Computed values

compound	symmetry	case	functional	remark	result	measured
Cr2Mn3Al	P4/mmm	-	SCAN	doubtful: it includes the strain energy of another functional's geometry	formation enthalpy 0.0 eV per atom	-
cinnabar (HgS)	#154	at p = 0.5 GPa	rev-vdW-DF2	-	volume per atom 24 A^3/atom	HgS (P3221) at ambient pressure: volume = 23.55 Å³/atom (diffraction)
C4H10N4Se2	#14	-	HSE06+D3	-	first-shell ⟨d⟩ at the Se site 1.874 Å	-
Sr3Al3Si2NbO14	#150	-	CHGNet 0.3.0+D3(BJ) (machine-learned potential)	-	lowest optical phonon frequency at Γ (imaginary shown as negative) 73.70 cm-1	-
Fe6PtPdIr2	#99	-	HSE06	not the ground state; doubtful: it relaxed to a cell whose proportions differ from the given one's by over 8%	computed E_g 0.0 eV	-
CsHgTlCl6	P312	+3% uniaxial strain along [11-20], other dimensions held	MVS	-	computed E_g^dir 3.319 eV	-
Mg7Se5Te2	R3m	-1% uniaxial strain along [11-20]	HSE06	-	computed E_g 2.4 eV	-
Co3Ni2	#166	-	GGA-PBEsol	-	formation enthalpy 0.0 eV per atom	-